DFT results

Al6Se5S (Cm) by PET-OMat-S+D3(BJ) (machine-learned potential) → K0 28 GPa
CaLu2FeO6 (#148) by MACE-MPA-0 (machine-learned potential) → K0 96 GPa
Zn4HgTe5 (Imm2) by Stillinger-Weber (force field) → K0 50 GPa
HfZr2TiSi4 (Pm) by MACE-MPA-0 (machine-learned potential) → K0 156 GPa
Zn6SSe2Te3 (P3m1) by PET-OMat-S (machine-learned potential) → K0 49 GPa
ZrPtS4 (#12) by PBE+D3(BJ) → K0 37 GPa
ZrNBr (#59) by PBE+D3(BJ) → K0 40 GPa
rocksalt HfN by RPBE → K0 258 GPa; vs expt.: bulk modulus 306 GPa (rock salt)
NiO (Fm-3m) by rVV10 (remark: not the ground state) → K0 172 GPa; vs expt.: bulk modulus 199 GPa (bunsenite, isothermal, XRD compression)
Ba2TiPbO6 (#38) by SevenNet-0 (machine-learned potential) → K0 87 GPa
Ru2MoGe2Si4 (#8) by PET-OMAD-S (machine-learned potential) → K0 161 GPa
trigonal Se (#152) by optB88-vdW (remark: doubtful: it relaxed to a cell whose proportions differ from the given one's by over 8%) → K0 31 GPa; vs expt.: bulk modulus 8.3 GPa (298 K)
Fe2GaSb (#4) by SevenNet-0 (machine-learned potential) → K0 125 GPa
Cd2STe (#156) by SevenNet-0 (machine-learned potential) → K0 39 GPa
Sn4Se5S3 (P3m1) by PET-MAD-S 1.6+D3(BJ) (machine-learned potential) → K0 38 GPa
AuCu3-type YIn3 (Pm-3m) by vdW-DF-cx → K0 62 GPa
In2O3 (#164) by PBE → K0 109 GPa; vs expt.: In2O3 (cubic, Ia-3): bulk modulus 178.9 GPa
HfVN2 (P-6m2) by PET-OMat-S (machine-learned potential) → K0 209 GPa
Fe2Co5Ni (#123) by PET-OMat-S (machine-learned potential) → K0 165 GPa
MnPtPd2Ni4 (#99) by PET-OMat-S (machine-learned potential) → K0 165 GPa
ZrSiS (#129) by PBE → K0 126 GPa; vs expt.: bulk modulus 141 GPa (tetragonal PbFCl-type, high-pressure synchrotron XRD)
MgBr2 (P63/mmc) by PET-OMat-S (machine-learned potential) → K0 28 GPa
InAlPBi (R3m) by PBEsol → K0 51 GPa
SiSn (#186) by PBEsol → K0 62 GPa